Calculated properties

- MoPt2-type Pt2V: LDA volume 13.9 Å³ per atom [experimental value: volume = 14.39 Å³/atom (diffraction)]